DFT results

MgNb2O6 in P42/mnm, biaxial ε∥ = -1.5%, (001) plane by GGA-PBEsol → strain perpendicular to the (001) plane 1.041 %
MnSbSe2I in C2/m, in the ferromagnetic phase by GGA-PBEsol → average volume per atom 26 A^3/atom; vs experiment: MnSbSe2I (C2/m): volume = 27.15 Å³/atom (153 K, diffraction)
WMo3S4Se4 in P3m1, -1.5% uniaxial strain parallel to [11-20] by PBE+D3(BJ) → average volume per atom 18 A^3/atom
ZrSiC2 in R3m, +1.6% [0001] uniaxial strain, lateral dimensions fixed by GGA-PBEsol (remark: without LO-TO splitting) → highest Γ-point phonon frequency 737 cm^-1
CuCdGa4Bi4 in C222, external pressure of 4.5 GPa by GGA-PBEsol → average volume per atom 23 A^3/atom
Ta2O5 in Pmmn by GGA-PBE → calculated VBM–CBM gap 2.2 eV; vs experiment: Ta2O5 (phase not stated): band gap = 4.0 eV (approximate)
InTe, nanosheet by GGA-PBE → formation energy per atom -0.3 eV/atom
α-quartz SiO2 in P3221, +3% uniaxial strain along [1-100], other dimensions held by rigid-ion Morse (force field) (remark: without LO-TO splitting) → highest Γ-point phonon frequency 1051 cm^-1; vs experiment: unstrained SiO2 (P3221): highest zone-centre phonon = 1157 cm⁻¹ (1.5 K, infrared reflectivity fit)
Ni3Sn2Bi2 in Cm by MACE-MPA-0 (machine-learned potential) → bulk modulus B0 79 GPa
NiAl7 in Cmmm by rSCAN (remark: doubtful: the k-mesh, or the interpolation on it, may be too coarse) → electronic DOS in a window of about ±0.2 eV centered on the Fermi energy 0.363 states/eV per atom
argutite (GeO2) by GGA-PBE → calculated VBM–CBM gap 0.8 eV; vs experiment: band gap = 4.6 eV (rutile)
Mg2AsBr in R3m by PET-MAD-S 1.6 (machine-learned potential) → elastic modulus C44 10.04 GPa, Poisson's ratio νH in the Hill approximation 0.314, longitudinal wave speed cL in a polycrystal 3.978 km/s, transverse elastic wave velocity in the polycrystal 2.073 km/s, θD^el 225.5 K
PbSiGe2 in P3m1 by GGA-PBEsol → formation energy per atom 0.3 eV/atom
PtNiAl3 in P3m1 by GGA-PBE → electronic DOS in a window of about ±0.2 eV centered on the Fermi energy 0.207 states/eV per atom
AgIrCo2 in P4/mmm by GGA-PBEsol → total magnetic moment per atom 1.1 μB per atom
thortveitite-type In2Ge2O7, external pressure of 10 GPa by GGA-PBEsol → a-axis lattice constant 6.588 angstrom, lattice constant b 8.481 angstrom, lattice parameter c 4.863 angstrom, ρ 6.052 g/cm^3, avg. NN distance rNN 1.799 angstrom, minimum first-shell distance around Ge 1.721 angstrom; vs experiment: In2Ge2O7 (C2/m): a = 6.647, b = 8.773, c = 4.918 Å (300 K, X-ray diffraction, on the paper's own axes)